Computed values

formula, space group, theory, theoretical bandgap [eV], measured
trigonal Al₂SrSi₂, "P3̄m1, No. 164", r²SCAN+rVV10, 0.00, -
tetragonal silver tetraiodomercurate, -, HSE06 hybrid DFT, 2.23, "Ag2HgI4 (I-4): band gap 2.45 eV (nanostructure, diffuse reflectance)"
Li7N2H, R-3m, HSE06 hybrid DFT, 1.65, -
orthorhombic ordered Cs₁.₅K₀.₅Te, "Cmcm, No. 63", HSE06 hybrid DFT, 2.28, -